DFT results

PBEsol run on SrCdICl₃ (R3m, No. 160) finished: directional harmonic mean hole mass ⟨1/mh*⟩⁻¹ = 0.827 m_0, arithmetic mean of the Voigt and Reuss shear moduli = 4.40 GPa, Young's modulus (Voigt–Reuss–Hill average) = 11.53 GPa, c11 = 33.32 GPa, c12 = 18.84 GPa
r2SCAN+rVV10 run on Ti2PdNiZn2In2 (P-4m2) finished: volume per atom = 15.5 Å³ per atom
PET-OMat-S (machine-learned potential) run on NiTiB₄ (Cmmm, No. 65) finished: volume per atom = 8.3 Å³ per atom
PBEsol run on Li2BaSrSb2 (P-4m2) (remark: doubtful: the cell is unstable against strain in DFT) finished: c11 = 32.28 GPa, c12 = 30.88 GPa, c13 = 17.09 GPa, c33 = 46.08 GPa, c44 = -22.14 GPa
HSE12 run on CuAlS2 (P3m1) finished: computed band gap Eg = 2.74 eV [expt.: CuAlS2 (I-42d): band gap = 3.5 eV (optical absorption and thermoreflectance)]
PBEsol run on Sn₂Au₂Ca (P2₁/m, No. 11), with the lattice vectors of BaAu₂Sn₂ (remark: without LO-TO splitting) finished: highest optical phonon frequency at Γ = 157 cm-1
r2SCAN run on ordered In₀.₇₅Al₀.₂₅P (Pmm2, No. 25), with the lattice vectors of In₃AlAs₄ finished: average nearest-neighbour interatomic distance = 2.545 Å, mean distance between the phosphorus site and the 4 closest atoms = 2.598 Å
MACE-MPA-0 (machine-learned potential) run on Zr₄C₃N (Cmmm, No. 65) finished: E_f = -1.14 eV/atom
HISS run on CuPd₂Fe (P4/mmm, No. 123), [001] axis strained uniaxially by -1.5% (remark: doubtful: it relaxed to a cell whose proportions differ from the given one's by over 8%) finished: density of states N(E) averaged over approximately EF ± 0.2 eV = 0.206 states/eV per atom, degree of spin polarisation around EF = -15.01 %, maximum atom-resolved spin moment = 3.636 Bohr magnetons, applied uniaxial stress (σ > 0 for tension) = 2.544 GPa
r2SCAN-L run on MgZnGe2As4 (I-4) finished: effective mass of electrons = 0.06 m_0
PBEsol run on InAgAu₂ (I4̄m2, No. 119) finished: density of states N(E) averaged over approximately EF ± 0.2 eV = 0.292 states/eV per atom, mean Fermi velocity ⟨vF⟩ = 10.90 10⁵ m/s, arithmetic mean of the Voigt and Reuss shear moduli = 26.54 GPa, Young's modulus (Voigt–Reuss–Hill average) = 74.47 GPa, c11 = 151.2 GPa, c12 = 129.2 GPa
HSE06 run on AlSb₃S₂Se₄ (Cm, No. 8) finished: volume per atom = 38.1 Å³ per atom
PBEsol run on ScNaS₂ (P3̄m1, No. 164) finished: elastic-constant Debye temperature TD = 426.5 K
r2SCAN run on ZnRh₂Ru (I4̄m2, No. 119) finished: computed band gap Eg = 0.00 eV
r2SCAN run on InZnZr₂ (I4/mmm, No. 139) finished: lattice parameter a = 4.386 Å, unit-cell parameter c = 8.398 Å, density = 7.455 g/cm^3, average nearest-neighbour interatomic distance = 3.036 Å
r2SCAN run on Na2TeSOF4 (Cm) finished: E_f = -1.92 eV/atom
r2SCAN-L run on Rb2MgH4 (I4/mmm), on the lattice of Cs2MgH4 finished: computed smallest valence-to-conduction band gap at the same k-point = 3.735 eV
PBEsol run on Au₂SrO₄ (I4₁/a, No. 88) finished: E_f = -1.18 eV/atom
r2SCAN+rVV10 run on Mg4Mn4Si3Ge (I4mm) (remark: not the ground state) finished: magnetic moment per atom = 0.81 μB/atom
r2SCAN run on Au₄SnSiBi₄ (Pm, No. 6), +1.5% (001) biaxial strain (remark: doubtful) finished: elastic strain energy = 2.112 meV per atom
r2SCAN run on GeSe₂O₆ (P2₁/c, No. 14), +1% (100) biaxial strain (remark: without LO-TO splitting) finished: highest optical phonon frequency at Γ = 858 cm-1
r2SCAN run on ZnPd₆Ta (P4/mmm, No. 123) finished: ab-plane electron-phonon resistivity at room temperature = 12.60 μΩ-cm, c-axis electron-phonon resistivity at room temperature = 30.74 μΩ-cm, total EPC strength λ = 0.195, conduction-electron mean free path at room temperature = 18.68 nm
PBEsol run on Ta₄Ba₅O₁₅ (P3̄m1, No. 164), +3% (0001) biaxial strain finished: volume per atom = 14.6 Å³ per atom [expt.: unstrained Ta4Ba5O15 (P-3m1): volume = 14.23 Å³/atom (diffraction)]
PET-OMat-S+D3(BJ) (machine-learned potential) run on ZnMgAsI (R3̄m, No. 166) finished: E_f = -0.69 eV/atom